Q: What does PBEsol give for AlF₆NaRb₂ in P3̄m1, #164?
A: The atomic volume is 18 A^3/atom.

Q: What does LDA give for AsO₆SbSc₂ in R3m, #160?
A: The atomic volume is 14 A^3/atom.

Q: What does vdW-DF3-opt2 give for Ag₂AlLaMg in I4̄m2, #119?
A: The atomic volume is 22 A^3/atom.

Task: estimate the r²SCAN+D3(BJ) result for Cl₆CsInSr in P312, #149.
Answer: atomic volume 36 A^3/atom

Q: What does PBEsol give for HfMoTi2N4 in Pmm2?
A: The atomic volume is 10 A^3/atom.

Task: estimate the WC result for RbK2TlBr4 in P2/m.
Answer: atomic volume 36 A^3/atom

Q: What does PET-OMat-S (machine-learned potential) give for Al₂O₃ in Cmc2₁, #36?
A: The atomic volume is 14 A^3/atom.
In experiments on Al2O3 (R-3c), the volume is 8.47 Å³/atom (diffraction).

Task: estimate the r2SCAN result for RhV in P2/m, #10 (ε_biax = +2% in the (001) plane).
Answer: atomic volume 14 A^3/atom
Experimentally, unstrained RhV (P4/mmm) has a volume of 13.58 Å³/atom (diffraction).

Task: estimate the r2SCAN result for FSSc in Pnma, #62.
Answer: atomic volume 16 A^3/atom

Q: What does PBEsol give for IrSi in P4/nmm, #129?
A: The atomic volume is 14 A^3/atom.
Experiment gives IrSi (Pnma) a volume of 13.99 Å³/atom (diffraction).

Q: What does PET-OMAD-S (machine-learned potential) give for LiO in P6̄2m, #189?
A: The atomic volume is 8 A^3/atom.
Experiment gives LiO (P63/mmc) a volume of 8.47 Å³/atom (diffraction).

Q: What does r2SCAN give for O₆PdSr₂Te in C2/m, #12?
A: The atomic volume is 14 A^3/atom.

Q: What does PBEsol give for HfSr₂Te₄ in Pbam, #55?
A: The atomic volume is 34 A^3/atom.

Task: estimate the r²SCAN+rVV10+SOC result for BaBr₄Pb in P1̄, #2.
Answer: atomic volume 38 A^3/atom

Task: estimate the rVV10 result for BrIPb in R3̄m, #166 (ε_biax = -1% in the (0001) plane).
Answer: atomic volume 39 A^3/atom

Q: What does SevenNet-l3i5 (machine-learned potential) give for chalcopyrite ZnSiAs2 in I-42d?
A: The atomic volume is 22 A^3/atom.

Q: What does PET-OMAD-S (machine-learned potential) give for PbSSeSn in R3m, #160 (P = 0.5 GPa)?
A: The atomic volume is 26 A^3/atom.

Q: What does PET-OMat-S (machine-learned potential) give for Ga7P5As2 in R3m?
A: The atomic volume is 22 A^3/atom.

Task: estimate the LDA result for yavapaiite-type BaGeO₈P₂.
Answer: atomic volume 12 A^3/atom
Measurements on it find a volume of 12.95 Å³/atom (293 K, diffraction).

Task: estimate the PBEsol result for rock-salt CdO.
Answer: atomic volume 13 A^3/atom
Experimentally, it has a volume of 12.94 Å³/atom (diffraction).

Q: What does PBEsol give for fluorite-type H₂La in Fm3̄m, #225?
A: The atomic volume is 15 A^3/atom.
When it is measured, the volume is 15.17 Å³/atom (diffraction).

Q: What does r²SCAN+D3(BJ) give for zinc-blende SZn?
A: The atomic volume is 19 A^3/atom.
When SZn (F-43m) is measured, the volume is 20.51 Å³/atom (diffraction).

Task: estimate the PET-MAD-S 1.6 (machine-learned potential) result for ordered Sn₀.₅Ge₀.₄Si₀.₁ in Imm2, #44.
Answer: atomic volume 29 A^3/atom

Q: What does LDA give for Ti2CoGe in F-43m?
A: The atomic volume is 13 A^3/atom.